rVV10 gives double perovskite Cs2NaFeCl6 [Fm-3m] (remark: without LO-TO splitting) a maximum zone-center phonon frequency (no LO-TO splitting) of 282 cm⁻¹. Experimentally, it has a highest zone-centre phonon of 299.7 cm⁻¹ (single crystal, 110 K, polarised Raman scattering). PBE0 predicts that Cs2Ba3(P2O7)2 [P2_12_12_1] has a formation energy per atom of -2.75 eV per atom. RPBE gives orthorhombic YFeO3 [Pnma] a spin magnetic moment μS on the iron atom of 3.61 μ_B. BEEF-vdW predicts that Y3Al5O12 garnet has a bulk modulus K of 167 GPa. Experimentally, it has a bulk modulus of 185 GPa (garnet, single crystal). LDA gives α-Ta5Si3 [I4/mcm] a V/N of 15.3 A^3/atom. When Ta5Si3 (I4/mcm) is measured, the volume is 15.44 Å³/atom (diffraction). rev-vdW-DF2 gives Th2S3 [Pnma] a length of lattice vector a of 10.856 angstrom, a b of 3.921 angstrom and a unit-cell edge length c of 10.821 angstrom. Experimentally, Th2S3 (Pnma) has a = 10.99, b = 3.96, c = 10.85 Å (diffraction, on the paper's own axes). rVV10 gives ferroelectric Sn2P2S6 a V/N of 23.6 A^3/atom. Measurements on it find a volume of 22.86 Å³/atom (diffraction). HSEsol gives Eu2ZnGe2OS6 [P-421m] a V/N of 22.1 A^3/atom. r2SCAN+U gives neodymium orthoferrite (NdFeO3) a V/N of 11.9 A^3/atom. When NdFeO3 (Pnma) is measured, the volume is 11.82 Å³/atom (293 K, diffraction). RPBE gives scheelite-type CaMoO4 [I4_1/a] an isotropic modulus of rigidity of 27.7 GPa, an aggregate Young's modulus of 72.2 GPa, a Poisson's ratio of a randomly oriented polycrystal of 0.302, a c11 of 110 GPa, a c12 of 38.5 GPa and a c13 of 40.9 GPa. When CaMoO4 (I41/a) is measured, the shear modulus is 40 GPa (tetragonal, single crystal, 298 K, Hill average of single-crystal constants, adiabatic, ultrasonic pulse), the Young's modulus is 103 GPa, the Poisson's ratio is 0.291 (293 K, Hill average from single-crystal elastic constants), the C11 is 144 GPa (single crystal, 293 K), the C12 is 68.61 GPa (single crystal) and the C13 is 44.8 GPa (single crystal, 293 K). HSE06+D3 predicts that UB4 [P4/mbm] has a length of lattice vector a of 6.990 angstrom and a unit-cell edge length c of 3.950 angstrom. Measurements on it find a = 7.08, c = 3.978 Å (ThB4 type, X-ray diffraction). B3LYP gives ZrTe3O8 [Ia-3] a high-frequency dielectric constant of 3.91. B3LYP predicts that TbMnO3 [Pnma] has a top Γ-point phonon frequency ν_max with the long-range dipole-dipole (LO-TO) correction of 704 cm⁻¹. MS2 gives hexagonal Sc3In a V/N of 23.0 A^3/atom. As measured, it has a volume of 23.13 Å³/atom (diffraction). PBEsol gives Nb2AlC MAX phase [P63/mmc] a bulk modulus K of 185 GPa. In experiments on it, the bulk modulus is 165 GPa (polycrystal, ultrasonic speeds of sound). vdW-DF2 predicts that rock-salt RbF has a c33 of 63.1 GPa, a c44 of 10.3 GPa and a c66 of 10.3 GPa. In the lab, it shows a C44 of 9.25 GPa (rocksalt). vdW-DF3-opt2 gives Heusler Pd2HfIn a formation energy per atom of -0.70 eV per atom. vdW-DF-cx gives KAg2PS4 [I-42m] a V/N of 21.9 A^3/atom. In the lab, it shows a volume of 22.56 Å³/atom (diffraction). PBE0 gives matlockite-type BiOI a top Γ-point phonon frequency ν_max with the long-range dipole-dipole (LO-TO) correction of 511 cm⁻¹. BEEF-vdW gives SiB6 [Pm-3m] (remark: from a calculation that gave no moduli) a c11 of 399 GPa, a c12 of 21.1 GPa, a c13 of 21.1 GPa, a c33 of 399 GPa, a c44 of -10.2 GPa and a c66 of -10.2 GPa. rVV10 gives PbFeO(BO3) [Pnma] a c33 of 145 GPa, a c44 of 61.8 GPa and a c66 of 29.6 GPa. r2SCAN+D4 predicts that hexagonal LuMnO3 [P6_3cm] has a V/N of 11.8 A^3/atom. When it is measured, the volume is 12.04 Å³/atom (diffraction). PBE+D3 predicts that CrF3 [R-3c] (remark: D3 may have made this false) has a V/N of 11.8 A^3/atom. vdW-DF3-opt2 predicts that wolframite NiWO4 (remark: without LO-TO splitting) has a maximum zone-center phonon frequency (no LO-TO splitting) of 823 cm⁻¹. In the lab, NiWO4 (P2/c) shows a highest zone-centre phonon of 887 cm⁻¹ (powder, Raman scattering). PBE+D3 predicts that rock-salt UN has a formation energy per atom of -1.31 eV per atom. In the lab, it shows a formation enthalpy of -294.8 kJ/mol (NaCl type, 298 K). B3LYP gives In2Te3 [Imm2] a calculated minimum direct band gap of 1.19 eV. In experiments on In2Te3 (F-43m), the smallest direct gap is 1.14 eV (298 K). B3LYP gives CdI2-type HfTe2 (remark: it relaxed far from the starting structure) a formation energy per atom of -1.03 eV per atom. HISS predicts that monoclinic NiP2 (structure relaxed at the r²SCAN level) has a calculated energy gap of 1.40 eV. Experiment gives NiP2 (C2/c) a band gap of 0.5 eV (monoclinic, polycrystal, thermal gap extrapolated to 0 K, resistivity vs temperature). RPBE predicts that CsCeCdSe3 [Cmcm] (remark: in its own antiferromagnetic order) has a magnetic moment per atom of 0.00 μB/atom. RPA gives AlB2-type CrB2 (structure relaxed at the r²SCAN level) an energy of cohesion of 5.27 eV per atom. HSE06+D3 gives Sc3CrO6 [R-3] a V/N of 11.1 A^3/atom. HSEsol gives K2Si2O5 [Cc] a calculated minimum direct band gap of 6.15 eV.